Calculated properties

ZnAs [Pbca] by HSE06 hybrid DFT → computed energy gap 0.90 eV [measured: band gap 0.9 eV (diffuse reflectance)]
Tl₄SeI₂ [Cmce, #64], (111) face by r2SCAN+rVV10 (remark: perhaps lowered by a distortion) → surface formation energy 0.16 J/m²
MnCu₅ [C2/m, #12] by PBEsol+DMFT at 600 K with a fixed double counting, paramagnetic → gap in the paramagnetic DMFT spectral function 0.0 eV, maximum root-mean-square z component of the instantaneous local moment in DMFT 3.64 Bohr magnetons, local magnetic moment at long times in dynamical mean-field theory 3.50 Bohr magnetons
Mn3Ir [P63/mmc], (0001) surface by r2SCAN meta-GGA → work function Φ 4.56 eV
Dy3Ir7B2 [R-3m], (01-18) surface by r2SCAN meta-GGA → work function Φ 4.29 eV
Ca₂NdNbO₆ [Pc, #7] by r2SCAN meta-GGA → formation energy from the elements -3.36 eV per atom
K₂Sr₃I₈ [C2/m, #12] by GW (G0W0@r2SCAN) → computed energy gap 6.69 eV
Hf₂MoSi₂ [P4/mbm, #127], (210) face by r2SCAN meta-GGA → surface formation energy 2.56 J/m²